DFT results

HfSnSe$_{4}$ (P4/mmm); PW91; computed VBM–CBM gap: 0.00 eV
PSN (P4/mmm); SevenNet-l3i5 (machine-learned potential) (remark: without LO-TO splitting); highest-frequency Γ mode without LO–TO splitting: 713 cm^-1
MgZn$_{2}$O$_{3}$ (Imm2), (001) plane strained biaxially by +3%; PBE; d$_{max}$ from Mg to its first coordination shell: 1.998 Å; strain perpendicular to the (001) plane: -4.671 %
IrNiCu (P3m1); PBE; electronic DOS in a window of about ±0.2 eV centered on the Fermi energy: 1.185 states/eV per atom; Fermi velocity averaged over the Fermi surface: 2.787 10⁵ m/s; spin polarisation near the Fermi level: -15.98 %; largest atomic spin magnetic moment: 0.492 μB
ScSbSeTe$_{2}$ (R3m), -3% (0001) biaxial strain, out-of-plane dimension fixed; PBE+D3(BJ) (remark: doubtful); electronic DOS in a window of about ±0.2 eV centered on the Fermi energy: 0.052 states/eV per atom
K$_{2}$AgCoF$_{6}$ (Fm$\bar{3}$m); r²SCAN; magnetization M: 0.32 μB per atom
CrMoCN (P-6m2); PBE; electronic DOS in a window of about ±0.2 eV centered on the Fermi energy: 0.375 states/eV per atom
GeTi$_{3}$O$_{8}$ (P312), uniaxial strain ε = -3% along [0001]; r²SCAN; strain energy per atom: 4.692 meV atom⁻¹; axial stress under uniaxial loading (tensile positive): -2.093 GPa
bulk Janus 2H-MoSSe; LDA (remark: doubtful: it includes the strain energy of another functional's geometry); total energy with respect to the P$\bar{6}$m2 configuration with 35% unlike-atom pairs: -5.411 meV atom⁻¹
Sn$_{3}$Se$_{2}$ (P2$_{1}$/m); r²SCAN; electronic DOS in a window of about ±0.2 eV centered on the Fermi energy: 0.169 states/eV per atom
pyrite-type palladium diarsenide; PET-OMat-S (machine-learned potential); volume per atom: 18.7 Å³ per atom [experiment: volume = 17.87 Å³/atom (diffraction)]
MnFeNi$_{2}$ (Pmmm); PW91; electronic DOS in a window of about ±0.2 eV centered on the Fermi energy: 0.774 states/eV per atom; Fermi velocity averaged over the Fermi surface: 3.436 10⁵ m/s; spin polarisation near the Fermi level: -53.42 %; largest atomic spin magnetic moment: 3.469 μB
TiWO$_{5}$ (Pmc2$_{1}$), [001]–[010] shear strain: +2.25%; PBEsol (remark: doubtful: the cell may not be fully relaxed); reciprocal of the direction-averaged inverse hole effective mass: 1.707 m_e
BaCd$_{2}$P$_{2}$ (P$\bar{3}$m1), +1% (11$\bar{2}$0) biaxial strain, out-of-plane dimension fixed; r²SCAN; reciprocal of the direction-averaged inverse hole effective mass: 0.187 m_e
Tl$_{2}$TeCl$_{6}$ (Fm$\bar{3}$m), +2% strain along [001], no Poisson relaxation; PET-MAD-S 1.6 (machine-learned potential) (remark: without LO-TO splitting); highest-frequency Γ mode without LO–TO splitting: 300 cm^-1
Hg2STe (P3m1), +1% biaxial strain in the (0001) plane; PBEsol; minimum optical phonon frequency ω$_{min}$ at the Γ point (imaginary modes negative): 17.42 cm^-1
rock-salt BaSe (Fm-3m); PET-OMat-S+D3(BJ) (machine-learned potential); longitudinal wave velocity of the polycrystalline aggregate: 3.681 km/s; transverse acoustic velocity v$_{T}$ in polycrystalline form: 2.093 km/s; Debye temperature (elastic): 209.6 K
SnSi$_{2}$CGe$_{2}$ (Imm2), (010) plane strained biaxially by -1.2%; PBE; d$_{max}$ from C to its first coordination shell: 1.890 Å; strain perpendicular to the (010) plane: 0.564 %
Cd3B2Ge3C2 (P-6m2), at 6 GPa; PBEsol; computed VBM–CBM gap: 0.00 eV
8H-zinc monosulfide, (0001) plane strained biaxially by +1.2%; r²SCAN; volume per atom: 19.9 Å³ per atom [experiment: unstrained ZnS (8-layer polytype, P63mc): volume = 19.71 Å³/atom (diffraction)]
Ga3AlAs4 (P3m1); SevenNet-0 (machine-learned potential); volume per atom: 23.7 Å³ per atom
ReMoWO$_{9}$ (P3m1); PBE; ΔE$_{f}$: -1.88 eV per atom
CdI2-type hafnium(IV) selenide; HSE06@PBE; computed VBM–CBM gap: 1.01 eV [experiment: band gap = 1.13 eV (CdI2 type, indirect, optical absorption)]
In$_{2}$GaAlS$_{6}$ (P$\bar{6}$m2), pressurized to 0.5 GPa; PBEsol; relative change in volume ΔV/V$_{0}$: -0.593 %